[HSE06] Ag3SbSe3 [R3c]: calculated band gap = 1.11 eV
[HSE06] PdIBr [P21/c]: calculated band gap = 1.75 eV
[r²SCAN+rVV10] KSb [P4_2]: calculated band gap = 0.48 eV; vs experiment: KSb (P21/c): band gap = 0.9 eV
[r2SCAN] Zr3P2Te [R-3m]: calculated band gap = 0.00 eV
[HSE06] Na6C2N4ClF [P-3m1]: calculated band gap = 3.79 eV
[HSE06] TlKCN2 [Cm]: calculated band gap = 2.93 eV
[r2SCAN] Ba3TeO6 [P2_1/c]: calculated band gap = 4.09 eV
[HSE06] Sn2AgLiTe3 [R3m]: calculated band gap = 0.81 eV
[r2SCAN] Y3AsS2 [R-3m]: calculated band gap = 0.00 eV
[HSE06] Rb2SiAs2 [Ibam]: calculated band gap = 1.71 eV
[r2SCAN] CsPd3B [P6/mmm]: calculated band gap = 0.00 eV
[HSE06] Nb2Hg3O2F8 [Cm]: calculated band gap = 2.02 eV
[HSE06] GaScBi2O6 [R3]: calculated band gap = 4.41 eV
[HSE06] Ga2SiF6 [P-3m1]: calculated band gap = 5.67 eV
[HSE06] AgSb5S8 [P-1]: calculated band gap = 1.42 eV
[HSE06] In5TlS8 [C2/m]: calculated band gap = 2.63 eV
[vdW-DF3-opt2] PbAsTe [P-3m1]: calculated band gap = 0.00 eV
[HSE06] GaPH2Br2 [Imm2]: calculated band gap = 3.72 eV
[r2SCAN] kesterite CdCu2GeS4 [I-4]: calculated band gap = 0.77 eV; vs experiment: CdCu2GeS4 (orthorhombic, Pmn21): band gap = 2.05 eV
[DD-r²SCANH with spin-orbit coupling] Li3SbS4 [Pmn21]: calculated band gap = 4.21 eV
[HSE06] AlICl6 [P2_1]: calculated band gap = 3.42 eV
[DD-r²SCANH] Nd2Ti2O7 [P21] (remark: 4f levels left out): calculated band gap = 5.12 eV
[GW (G₀W₀@r²SCAN)] orthorhombic PbBr2, start: r²SCAN: calculated band gap = 4.66 eV; vs experiment: band gap = 4.1 eV (8 K, two-photon excitation spectroscopy)
[DD-r²SCANH with spin-orbit coupling] half-Heusler ZnLiP: calculated band gap = 2.06 eV; vs experiment: band gap = 2.04 eV (optical measurement at room temperature)
[DD-RSH-CAM with spin-orbit coupling] TlInB2O6 [R-3]: calculated band gap = 4.65 eV
[HSE06] SnO2 [C2/m]: calculated band gap = 3.15 eV; vs experiment: SnO2 (tetragonal, P42/mnm): band gap = 3.6 eV
[r2SCAN] HfAlGe [Cmcm]: calculated band gap = 0.00 eV
[HSE06] TiSe2O6 [P-3]: calculated band gap = 3.67 eV
[r2SCAN] BeCuLiSe2 [P-4m2]: calculated band gap = 1.88 eV
[HSE06] K3CoO6H6 [R-3c]: calculated band gap = 5.14 eV
[HSE06] TaTlBr6Cl2 [P-1]: calculated band gap = 2.49 eV
[r²SCAN+rVV10] GeS4 [I41/amd]: calculated band gap = 0.66 eV